Calculated properties

O9Ta2Zn4 in No. 165 / r2SCAN / lattice thermal conductivity along a at 300 K by the Boltzmann equation in r2SCAN 2.91 W/(m K) / lattice thermal conductivity along b at 300 K by the Boltzmann equation in r2SCAN 2.91 W/(m K) / lattice thermal conductivity along c at 300 K by the Boltzmann equation in r2SCAN 3.10 W/(m K) / free path beyond which half of the heat is carried at 300 K by the Boltzmann equation in r2SCAN 23.1 nm / mean lattice thermal conductivity with one isotope of each element at 300 K by the Boltzmann equation in r2SCAN 3.01 W/(m K) / share of the heat-carrying phonons' scattering that is by four-phonon collisions at 300 K by the Boltzmann equation in r2SCAN 14.1 %
O4PdPr2 in No. 139 / HSE06 (remark: 4f levels left out) / calculated band gap 0.6 eV
Ta5W2 in No. 166 / r2SCAN / formation energy -0.1 eV per atom
Fe4Ni in No. 166 / r2SCAN / bulk modulus 180 GPa; vs experiment: Fe0.8Ni0.2 (alloy, ε (hcp), P63/mmc): bulk modulus 171.8 GPa (high-pressure phase, extrapolated to zero pressure, diamond-anvil XRD)
Bi3Ge3Y10 in No. 189 / r2SCAN (remark: the magnetic order is undecided) / magnetic moment 0.0 μB per atom
Ba9In3O2 in No. 164 / r2SCAN / density 5.13 g/cm³ / energy above competing phases 33 meV/atom / cohesive energy 3.30 eV/atom / states at Fermi level 0.95 per eV per atom
Al6O11Sr2 in No. 58, (031) facet / r²SCAN+rVV10 (remark: may be polar) / surface energy 2.0 J/m²
Mg2SiO4 in Fd-3m, temperature: 300 / HSE06 / lattice thermal conductivity along c at 300 K by the Boltzmann equation in HSE06 30.25 W/(m K); vs experiment: Mg2SiO4 (forsterite, Pnma): thermal conductivity 3.3 W/(m K) (ceramic)
LaPt5 in No. 191 / r2SCAN / shear modulus 77 GPa / Young's modulus 205 GPa
In7Pt3 in No. 229 / linear response in r²SCAN / electron-phonon coupling λ in r2SCAN 0.25
lanthanum oxytelluride in No. 164 / Boltzmann equation in the hybrid HSE06 / share of the lattice thermal conductivity that is tunnelling between modes at 300 K by the Boltzmann equation in HSE06 2.00 % / ratio of the best direction's lattice thermal conductivity to the worst's at 300 K by the Boltzmann equation in HSE06 1.19 / lattice thermal conductivity in its worst direction at 300 K by the Boltzmann equation in HSE06 7.12 W/(m K) / mean width of the phonons, as a share of their frequency, at 300 K by the Boltzmann equation in HSE06 2.30 % / mean lattice thermal conductivity in HSE06 at 300 K 7.6 W/(m K)
Ba4Bi5Sn2 in No. 10 / r²SCAN+rVV10 / magnetic moment 0.0 μB per atom
GeLi2Te3 in No. 36 / HSEsol / calculated band gap 1.4 eV
Al2O5V in No. 63 / HSE06 / electronic permittivity 3.89 / lowest optical vibration at Γ 128 cm⁻¹ / highest vibration at Γ, with the longitudinal shift 960 cm⁻¹ / largest principal Born charge of V 5.87 e / largest principal refractive index 2.02
Ni2V2O7 in P21/c / HSE06, on the structure from r²SCAN+U, of the electrons alone, at long wavelengths / refractive index 2.110 / birefringence 0.124
GaKTe2 in No. 140 / r2SCAN / density 4.63 g/cm³ / cohesive energy 2.90 eV/atom
Mg2Si in Fm-3m / HSE06, on the structure from r²SCANh, of the electrons alone, at long wavelengths / refractive index in HSE06 3.585 / birefringence in HSE06 0.000; vs experiment: refractive index 4 (at 550 nm, approximate value)
CsSe3Sn in No. 2 / strained cells' levels (r²SCAN, without spin-orbit coupling) / holes' deformation potential 0.7 eV
GaN2Y3 in No. 194, (0001) facet / r2SCAN / surface energy 1.6 J/m²
IrO6Sc2 in No. 136 / Boltzmann equation in r²SCAN / share of the lattice thermal conductivity that is tunnelling between modes in r2SCAN at 300 K 2.52 % / mean width of the phonons, as a share of their frequency, in r2SCAN at 300 K 1.6 %
TcZr4 in No. 87 / r2SCAN / shear modulus 48 GPa / Young's modulus 126 GPa
tau-manganese aluminum / r2SCAN / ratio of the second-greatest to the greatest of the three principal plasma energies 0.61 / share of sunlight that a flat surface absorbs 44 % / transmittance of daylight through a film 10 nm thick 28 % / plasmonic quality −ε1/ε2 at 300 nm 0.15 / reflectance at 300 nm 42 % / contrast of the reflectance between polarisations at 300 nm 21 points
BNbOs in No. 55, (110) facet / r2SCAN / surface energy 3.3 J/m²
lutetium pyrosilicate in No. 12 / r2SCAN / shear modulus 70 GPa / Young's modulus 184 GPa; vs experiment: Young's modulus 178 GPa